{"formula": "SiO2", "sg": "P6222", "case": "-1.6% uniaxial strain along [0001]", "experiment": "unstrained SiO2 (P6222): volume 13.23 Å³/atom (diffraction)", "xc": "DFT (r2SCAN)", "volume per atom [A^3/atom]": 13.6}
{"formula": "NbNi₂", "sg": "I4/mmm", "xc": "WC", "volume per atom [A^3/atom]": 12.7}
{"formula": "SiS₂", "sg": "P6₃22", "experiment": "SiS2 (I-42d): volume 21.34 Å³/atom (diffraction)", "xc": "rVV10", "volume per atom [A^3/atom]": 28.5}
{"formula": "AuInS₂", "sg": "P4₂/m", "case": "biaxial ε_∥ = +0.5%, (001) plane", "xc": "DFT (PBEsol)", "remark": "doubtful: it relaxed to a cell whose proportions differ from the given one's by over 8%", "volume per atom [A^3/atom]": 29.1}
{"formula": "Pb₃CdSeTe₃", "sg": "Cm", "xc": "DFT (r2SCAN)", "volume per atom [A^3/atom]": 32.2}
{"formula": "Ag₅FCl₄", "sg": "I4/mmm", "case": "biaxial ε_∥ = +1.2%, (001) plane", "xc": "GFN1-xTB (tight binding)", "volume per atom [A^3/atom]": 22.3}
{"formula": "ScNiLiAl", "sg": "F-43m", "xc": "MACE-MPA-0 (machine-learned potential)", "volume per atom [A^3/atom]": 14.8}
{"formula": "In₅AlN₃Sb₃", "sg": "Amm2", "xc": "DFT (PBEsol)", "volume per atom [A^3/atom]": 20.3}